Compound; Space group; Theory; Remark; Result; measured
BiRhSe; P213; r2SCAN with spin-orbit coupling; -; band gap with spin-orbit coupling in r2SCAN 0.34 eV; -
RbOH·4H2O; Amm2, no. 38; r2SCAN+rVV10; -; net moment 0.00 μB per atom; -
SmMn6Sn6; P6/mmm, no. 191; r2SCAN; "4f moments left out; the magnetic order is undecided"; net moment 1.63 μB per atom; SmMn6Sn6 (Immm): saturation moment per atom 1 μB (2 K, magnetization isotherms)
Li2TiS3; C2/m, no. 12; HSE06; -; calculated band gap 1.59 eV; -
TlLaSe2; Fd-3m; r2SCAN+rVV10; -; net moment 0.00 μB per atom; -
w-boron nitride; -; PBE; -; calculated band gap 5.23 eV; BN (hexagonal, P63/mmc): band gap 6.4 eV (approximate)
Ni5CuB4; C2/m, no. 12; PBE; -; energy of formation -0.23 eV per atom; -
AgGa2Te3I; Cm, no. 8; r2SCAN; -; energy of formation -0.39 eV per atom; -